1. Al5 As12 Ga4 In3 (space group No. 82): r²SCAN volume 24 Å³/atom
2. Ga4 Hf1 Ti1 W1 (space group No. 119): r²SCAN volume 16 Å³/atom
3. Ba2Mg2As2Se (space group R-3m): r²SCAN volume 30 Å³/atom
4. wolframite-type NiMoO<sub>4</sub> (space group No. 13): r2SCAN+U volume 11 Å³/atom
5. Cu5 O30 V12 (space group No. 2): r2SCAN+U volume 12 Å³/atom
6. Sr2Ir (space group I4/mcm): GGA-PBEsol volume 29 Å³/atom
7. BaAgScTe3 (space group Cmcm): r²SCAN volume 31 Å³/atom
8. Fe4Co3Si (space group R-3m): r²SCAN volume 11 Å³/atom
9. Mo1 O6 Rh2 (space group No. 136): r2SCAN+U volume 11 Å³/atom [expt.: volume 10.68 Å³/atom (diffraction)]
10. Ba1 Pt4 Tb1 (space group No. 216): r²SCAN volume 20 Å³/atom
11. Ba1 Nb1 O7 Tc1 (space group No. 148): r²SCAN volume 15 Å³/atom
12. Ca6 O9 Sc2 (space group No. 162): r²SCAN volume 13 Å³/atom
13. Sb1 Te1 Ti1 (space group No. 71): r²SCAN volume 23 Å³/atom
14. monoclinic NiP<sub>2</sub> (space group No. 15): r2SCAN+rVV10 volume 15 Å³/atom [expt.: volume 14.59 Å³/atom (diffraction)]
15. Ga1 Pt2 Si1 (space group No. 31): r²SCAN volume 15 Å³/atom
16. Fe2 O5 P1 (space group No. 15): r2SCAN+U volume 11 Å³/atom [expt.: volume 11.10 Å³/atom (diffraction)]